Calculated properties

Crystal, Space group, Case, lab value, Functional, Result
MgSnO2(010) slab, "P21/m, No. 11", 3.5 Å film, -, HSE06+D3(BJ), E_vac − E_CBM 2.58 eV
L12 PdNi3, -, -, "Ni0.75Pd0.25 (alloy, Fm-3m): saturation moment per atom 0.59 μB", DFT (PBE), net magnetic moment μ 0.60 Bohr magnetons per atom